DFT results

Formula & Symmetry & experimental value & Theory & Bulk modulus [GPa] \\
\hline
ZrO2 & P42/nmc & ZrO2 (P21/c): bulk modulus 187 GPa (single crystal, average of single-crystal elastic constants from Brillouin scattering) & r²SCAN & 189 \\
BaSi₂O₅ & Pnma & - & r²SCAN & 58 \\